Computed values

TaNbGa₆ (P4/mmm) ((001) plane strained biaxially by +3%, remaining dimensions unchanged) was studied in PET-OMat-S (machine-learned potential), where its energy relative to the unstrained cell equals 26.47 meV/atom and its mean in-plane stress, positive in tension equals 8.090 GPa. Within PET-OMat-S (machine-learned potential), TiMoN2 (Cc) (+0.75% biaxial strain in the (100) plane) is found to have a volume of 10.1 Å³ per atom. Within DFT (PBE), a freestanding sheet of PbSnS₂ (+1.5% in-plane biaxial strain) is found to have a mean distance to the nearest neighbour of 2.635 Å, a height between the outermost atoms of 2.793 Å, a shortest distance from Sn to its first shell of neighbours of 2.605 Å and a longest distance from Sn to its first shell of neighbours of 2.773 Å. Ta₂W₃CN₄ (Cm) was studied in PET-MAD-S 1.6 (machine-learned potential), where its shear modulus (Hill average) equals 167.1 GPa and its Young's modulus (Hill average) equals 421.9 GPa. Within PET-OMat-S (machine-learned potential), HfPtNi₂Si₄ (Pm) is found to have a lowest optical phonon at the zone centre (negative if imaginary) of 88.56 cm⁻¹. Within DFT (PBEsol), LuGa₃ (Pm3̄m) is found to have a density of states within about 0.2 eV of the Fermi level of 0.379 states/eV per atom, a mean Fermi velocity of 7.893 10⁵ m/s, a shear modulus (Hill average) of 45.36 GPa, a Young's modulus (Hill average) of 114.1 GPa, an elastic constant C11 of 137.8 GPa and an elastic constant C12 of 48.65 GPa. face-centered cubic zirconium was studied in MACE-MPA-0 (machine-learned potential), where its energy relative to the bcc structure equals -54.14 meV/atom. AuLiTe₄ (P2/c) was studied in DFT (PBEsol), where its formation energy equals -0.26 eV per atom. SnGeSeTe (Pm) (under uniaxial strain of +1.6% in the [010] direction) was studied in rev-vdW-DF2, where its volume equals 28.0 Å³ per atom. Nb₂MoGeSi₅ (Cm) was studied in DFT (LDA), where its computed band gap equals 0.00 eV. Within PBE+D3(BJ), MgSn₅O₆ (Pm) is found to have a volume of 18.0 Å³ per atom. AgLaNCl (R3m) (biaxial ε∥ = +1%, (0001) plane) was studied in DFT (LDA), where its volume equals 19.4 Å³ per atom. Ta₆Cr₃Ni₃C₂ (Imm2) was studied in DFT (PBE), where its formation energy equals -0.33 eV per atom. Within DFT (PBEsol), Pb2HfTiO6 (P4/mmm) is found to have a volume of 13.0 Å³ per atom. Measurements on SiO2 (P42/mnm) find an optical gap of 8.75 eV (single crystal, 290 K, optical absorption threshold). Within HSE06@PBE, fluorite-type silica is found to have a computed smallest direct gap of 3.645 eV. Within DFT (PBEsol), WMoGeSi₃ (Pm) (biaxial ε∥ = +1%, (001) plane) is found to have a density of states within about 0.4 eV of the Fermi level of 0.151 states/eV per atom, an energy relative to the unstrained cell of 3.920 meV/atom and a mean in-plane stress, positive in tension of 4.662 GPa. Within DFT (PBEsol), CdNi₂O₄ (Fd3̄m) (FM state) is found to have a formation energy of -0.88 eV per atom. Within DFT (r2SCAN), W₃MoO₁₂ (Pmm2) (biaxial ε∥ = +1.6%, (001) plane) is found to have an energy relative to the unstrained cell of 9.895 meV/atom and a mean in-plane stress, positive in tension of 7.095 GPa. Within DFT (PBEsol), Y₃InN₄ (R3̄m) (under uniaxial strain of -1.6% in the [0001] direction) is found to have a computed smallest direct gap of 1.445 eV. Within r²SCAN+D3(BJ), Zr₂TiSSe₅ (Cm) (under 2 GPa) is found to have a lattice constant a of 13.39 Å, a lattice constant b of 3.656 Å, a lattice constant c of 8.616 Å, a density of 5.350 g/cm³, a mean distance to the nearest neighbour of 2.564 Å and a shortest distance from Se to its first shell of neighbours of 2.563 Å. Within DFT (PBE), Ca₅MnAl₄Ge₅ (P3m1) is found to have a lattice constant a of 4.266 Å and a lattice constant c of 21.78 Å. Within hybrid DFT (HSE06), Cs₂LiGaCl₆ (Fm3̄m) is found to have a computed band gap of 4.03 eV. PbSnTi₂O₆ (P4/mmm) was studied in DFT (PBEsol) (remark: doubtful), where its mean electron effective mass equals 0.64 electron masses. TiGeSi (C2/c) was studied in DFT (PBE), where its lattice constant a equals 4.932 Å, its lattice constant b equals 8.475 Å, its lattice constant c equals 4.996 Å, its density equals 5.426 g/cm³, its mean distance to the nearest neighbour equals 2.589 Å and its β of the conventional cell equals 119.4 °. As measured, Sb10Te3 (R-3m) has a volume of 30.84 Å³/atom (293 K, diffraction). Within PBE+D3(BJ), Sb10Te3 (R-3m) is found to have a volume of 30.4 Å³ per atom. TiHfSe₄ (P6̄m2) (cell parameters taken from TiReSe₄) was studied in DFT (LDA), where its density of states within about 0.2 eV of the Fermi level equals 0.296 states/eV per atom. Measurements on unstrained SiC (P3m1) find a volume of 10.35 Å³/atom (diffraction). Within PET-OMat-S (machine-learned potential), 21R-silicon carbide (R3m) (biaxial ε∥ = -0.8%, (101̄0) plane) is found to have a volume of 10.3 Å³ per atom. 2H-tungsten diselenide (biaxial ε∥ = -0.75%, (0001) plane) was studied in PET-MAD-S 1.6+D3(BJ) (machine-learned potential), where its lowest optical phonon at the zone centre (negative if imaginary) equals 13.72 cm⁻¹. LiAu₇O₄ (C2/m) was studied in PBEsol0, where its computed smallest direct gap equals 2.108 eV. SnC₇ (R3) was studied in GFN1-xTB (tight binding), where its elastic constant C11 equals 233.1 GPa, its elastic constant C12 equals 547.0 GPa, its elastic constant C13 equals 156.2 GPa, its elastic constant C33 equals 919.7 GPa and its elastic constant C44 equals 127.5 GPa. WMo₃S₄Se₄ (P3m1) (under uniaxial strain of +1.5% in the [112̄0] direction) was studied in PBE+D3(BJ), where its volume equals 18.7 Å³ per atom. GeSi₂O₆ (C222) (under uniaxial strain of -2.25% in the [001] direction) was studied in HSE06@PBE, where its computed smallest direct gap equals 6.662 eV.